DFT results

According to GGA-PBEsol, N2WZr [P-6m2] has a ΔHf of -1.10 eV atom⁻¹. According to DFT-LDA, Ni2PdSi3 [P4mm] (+2% axial strain in the [100] direction) has a c of 14.33 angstrom, a ρ of 7.064 g/cc, a mean NN distance of 2.314 angstrom, a minimum first-shell distance around Pd of 2.397 angstrom, a longest Pd bond length in the first coordination shell of 2.761 angstrom and a mean transverse strain ε_trans of -0.926 %. At the GGA-PBE level, Al3BN6Sc2 [P3m1] shows an effective mass of electrons of 0.70 m0. According to MACE-MPA-0 (machine-learned potential), Nb3S8V3 [Pm] (+2.4% (100) biaxial strain) has an energy relative to the unstrained structure of 9.447 meV/atom and a mean in-plane normal stress in the tension-positive convention of 3.263 GPa. At the GGA-PBEsol level, C2HfZr [R-3m] (remark: without LO-TO splitting) shows a top zone-centre optical mode of 680 cm-1. At the HSE level, a nanosheet of Pt2Se6Sn shows a valence band maximum below the vacuum level of 6.04 eV. At the GGA-PBEsol level, YSeH [P-6m2] (+1.2% uniaxial strain along [11-20]) shows an energy relative to the unstrained structure of 0.995 meV/atom and a uniaxial tensile stress (negative in compression) of 1.930 GPa. According to r²SCAN, Cr3N2Ti [Imm2] (in the unit cell of TiMo3N2) (remark: doubtful) has a mean NN distance of 1.913 angstrom and an average distance from the Cr site to its 3 nearest neighbors of 2.053 angstrom. According to PET-OMat-S (machine-learned potential), AgCu2Sn [Pmm2] (-1.5% axial strain in the [001] direction) has a volume per atom of 16.2 A^3/atom. According to CHGNet 0.3.0 (machine-learned potential), Y2Ni2O3S3 [P-4m2] has a volume per atom of 16.1 A^3/atom. According to GGA-PBEsol, AlGa2In3N6 [Cm] has a volume per atom of 13.2 A^3/atom. According to GGA-PBEsol, ThFe4Al8 [I4/mmm] (-0.75% uniaxial strain along [110]) has a DOS within ~0.4 eV of EF of 0.583 states/eV per atom, a spin polarisation near the Fermi level of -27.66 %, a maximum local spin moment of 1.375 Bohr magnetons, an energy relative to the unstrained structure of 0.561 meV/atom and a uniaxial tensile stress (negative in compression) of -1.677 GPa. Experimentally, unstrained ThFe4Al8 (I4/mmm) has an ordered moment of 1 μB (powder, for Fe, 1.5 K, neutron diffraction). According to r²SCAN, MoSi6W2 [C222] (+1.2% (100) biaxial strain) has a lowest Γ-point phonon frequency excluding acoustic modes (imaginary reported as negative) of 155.3 cm-1. According to r²SCAN, AlW3Mo4 [P2] (+1.2% shear strain between [010] and [100]) has a mean NN distance of 2.698 angstrom, a minimum first-shell distance around W of 2.687 angstrom and a longest W bond length in the first coordination shell of 2.760 angstrom. At the optB88-vdW level, AlCo2Cu2 [Imm2] (-1.5% axial strain in the [100] direction) shows a DOS within ~0.2 eV of EF of 0.657 states/eV per atom, a spin polarisation near the Fermi level of -36.43 % and a maximum local spin moment of 1.382 Bohr magnetons. At the GGA-PBE level, B2FeMn [P21/m] (+1% (001) biaxial strain) shows a DOS within ~0.2 eV of EF of 0.501 states/eV per atom, a spin polarisation near the Fermi level of -55.20 % and a maximum local spin moment of 1.626 Bohr magnetons.